DFT results

In3GaAs4 (indium gallium arsenide) [Pmm2], Si_In (site 2 of 2), 1 in 12 by HSE06 => calculated widest gap near the Fermi level 0.376 eV, calculated gap between filled and empty levels 0.000 eV; vs observed: undoped In0.75Ga0.25As (alloy, F-43m): band gap = 0.57 eV (12 K, band-to-band photoluminescence peak)
K4Re2OCl10 [Fmmm], Tc_Re, 1 in 4 by MS1 (remark: not the ground state; doubtful: the cells may be in different spin or electronic states, so their differences needn't come from the stated change) => net spin moment of the cell 2 μB, largest spin moment on one atom 1.921 μB
NbMo3Se4Te4 [P3m1], Cr_Mo (next to 6 Se), 1 in 9 by vdW-DF-cx (remark: doubtful: it includes the strain energy of another functional's geometry) => substitution energy 0.93 eV
Mo7RuN8 (molybdenum ruthenium nitride) [P3m1], F_N (site 4 of 4), 1 in 16 by r2SCAN+D3(BJ)-ATM => substitution energy 0.44 eV